Computed values

optB86b-vdW run on ilmenite nickel(II) titanate (R-3, rhombohedral) (remark: in its own antiferromagnetic order) finished: magnetization M = 0.00 μB per atom [experiment: saturation moment per atom 0.446 μB (in a saturating field, 1.5 K, pulsed-field magnetisation)]